First-principles data

Crystal & Symmetry & Theory & Result & measured \\
\hline
CuRhCe & Pnma, No. 62 & DFT-PBEsol & Hubbard-I f-to-conduction-band excitation energy 0.9 eV & - \\
FeNiLiO3 & R3m, No. 160 & DFT-r2SCAN & theoretical density 4.92 g cm⁻³; crystal binding energy relative to isolated atoms 4.84 eV per atom & - \\
ReVTa2 & Fm-3m, No. 225 & DFT-r2SCAN & magnetic moment per atom 0.20 μB per atom & - \\
VOF2 & Cc, No. 9 & r2SCAN+U & formation enthalpy -2.85 eV per atom & - \\
Cr2Ni3S6 & R-3, No. 148 & r2SCAN+rVV10 & formation enthalpy -0.73 eV per atom & - \\
NaSbTe2 & R-3m, No. 166 & r2SCANh & computed electronic band gap 1.30 eV & NaSbTe2 (alloy, Fm-3m): band gap 0.47 eV \\
Mn4KAsTe3 & Amm2, No. 38 & r2SCAN+rVV10 & volume per atom 30.2 Å^3/atom & - \\
CrK3S4 & Fmm2, No. 42 & r2SCAN+rVV10 & volume per atom 26.8 Å^3/atom & - \\
wurtzite GeSi & - & DFT-r2SCAN & theoretical density 3.93 g cm⁻³; energy above the convex hull of competing phases 28 meV/atom; crystal binding energy relative to isolated atoms 4.25 eV per atom & - \\
TaAlO4 & C2/m, No. 12 & DFT-HSE06 & volume per atom 11.7 Å^3/atom & volume 11.73 Å³/atom (diffraction) \\
Y2H3 & F-43m, No. 216 & DFT-r2SCAN & largest atom-resolved magnetic moment 0.17 Bohr magnetons; magnetisation μ0M 0.11 T; unsigned degree of spin polarisation at EF 16 %; energy by which FM order is favored over the best competing order 33.5 meV per magnetic atom & - \\
Ir13Ta3 & P4/mmm, No. 123 & DFT-PBE & volume per atom 15.0 Å^3/atom & - \\
LiB6 & F-43m, No. 216 & DFT-PBE & volume per atom 7.6 Å^3/atom & - \\
CoFeNb2B2 & Pmc21, No. 26 & DFT-r2SCAN & largest atom-resolved magnetic moment 2.17 Bohr magnetons; magnetisation μ0M 0.52 T; unsigned degree of spin polarisation at EF 65 %; energy by which FM order is favored over the best competing order 0.0 meV per magnetic atom & - \\
Mn2Ge & Fm-3m, No. 225 & DFT-r2SCAN & largest atom-resolved magnetic moment 3.98 Bohr magnetons; magnetisation μ0M 0.00 T; energy by which FM order is favored over the best competing order -265 meV per magnetic atom & - \\
FeK2O3F & P-3m1, No. 164 & DFT-r2SCAN & computed electronic band gap 1.51 eV & - \\